optB88-vdW run on Mo₅Al (Cmmm, No. 65) finished: computed band gap = 0.00 eV
GW (G₀W₀@r²SCAN) run on BeHg₃S₄ (I4̄2m, No. 121), +1% biaxial strain in the (001) plane, other dimensions held finished: computed band gap = 1.27 eV
AM05 run on manganese gallium nitride (Mn₃GaN) (P4̄m2, No. 115), on the lattice of Mn3AgN finished: computed band gap = 0.00 eV
mBJ run on CaGeTe2 (R-3m) finished: computed band gap = 1.77 eV
DSH run on Sn₂STe (Pmn2₁, No. 31) finished: computed band gap = 0.72 eV
LDA run on In₂Ga₄NP₄As (P1, No. 1) finished: computed band gap = 0.26 eV
r²SCAN+SOC run on AuIn₄ (Ccce, No. 68) finished: computed band gap = 0.00 eV
DD-RSH-CAM run on Ga7AlS8 (P3m1), +1% uniaxial strain along [11-20] finished: computed band gap = 2.45 eV
optB88-vdW run on AuCuGaAl (Cmme, No. 67), on the lattice of IrCuGaAl finished: computed band gap = 0.00 eV
HSE06 run on WZrGe2 (P-6m2), on the lattice of WTiGe2 finished: computed band gap = 0.00 eV
DD-r²SCANH run on Ba₂SnPbO₆ (R3, No. 146) finished: computed band gap = 4.17 eV
HSE12 run on Ga₄AlN₄As (I4̄m2, No. 119), at 5 GPa finished: computed band gap = 0.00 eV
PBEsol run on RbCl₂F (P4/mmm, No. 123), +1% uniaxial strain along [100] finished: computed band gap = 2.26 eV
sX-LDA run on CsRbLi₄Sb₂ (Pmm2, No. 25) finished: computed band gap = 0.91 eV
r²SCAN+SOC run on Cu₃AsS₄ (P4̄3m, No. 215), +2% biaxial strain in the (111) plane finished: computed band gap = 0.00 eV; vs experiment: unstrained Cu3AsS4 (Pmn21): band gap 1.24 eV
WC+SOC run on WC-type molybdenum monocarbide, +2% biaxial strain in the (0001) plane, other dimensions held finished: computed band gap = 0.00 eV; vs experiment: unstrained MoC (phase not stated): band gap 0 eV (a metal, no gap)
HSE06 run on In₂GaAl₂Sb₅ (R3m, No. 160), at 1 GPa finished: computed band gap = 0.61 eV
LDA run on calcium pyrophosphate (Ca₂P₂O₇) (C2/m, No. 12) finished: computed band gap = 5.17 eV; vs experiment: Ca2P2O7 (phase not stated): optical gap 8.3 eV
HSE06 run on ScHf3Ta2 (P-62m) finished: computed band gap = 0.00 eV
r2SCAN run on TiIr₇ (Fm3̄m, No. 225), +2% biaxial strain in the (001) plane finished: computed band gap = 0.00 eV
HSE06 run on In₄PAsN₂ (P4̄2m, No. 111) finished: computed band gap = 0.00 eV
rSCAN run on MgCdZn₃SSe₄ (Cm, No. 8) finished: computed band gap = 1.92 eV
HSE06 run on InAl2NSb2 (Cm) finished: computed band gap = 0.00 eV
PBEsol+DMFT run on Ta₃NbW₂Zn₂ (I4mm, No. 107) finished: computed band gap = 0.00 eV
HSE06 run on Ruddlesden-Popper Ba2ZrO4 (I4/mmm), -3% biaxial strain in the (001) plane finished: computed band gap = 4.83 eV
PBEsol run on Ba₂H₃Br (P3̄m1, No. 164) finished: computed band gap = 1.95 eV
AM05 run on Ba₂AuCu (Fm3̄m, No. 225), on the lattice of Ca2AuCu finished: computed band gap = 0.00 eV
HSE12 run on GaAl₅N₅P (P3m1, No. 156), +1% biaxial strain in the (0001) plane finished: computed band gap = 0.00 eV
evGW0@PBEsol run on SrPb₄SeS₄ (Imm2, No. 44) finished: computed band gap = 1.34 eV
LDA run on K₂CdGeTe₄ (I4̄, No. 82) finished: computed band gap = 0.87 eV
WC run on Sn₂Y₂Cu₂As₃P (Cm, No. 8) finished: computed band gap = 0.00 eV
HSE06 run on barium nitride (Ba₃N₂) (R3̄c, No. 167) finished: computed band gap = 0.76 eV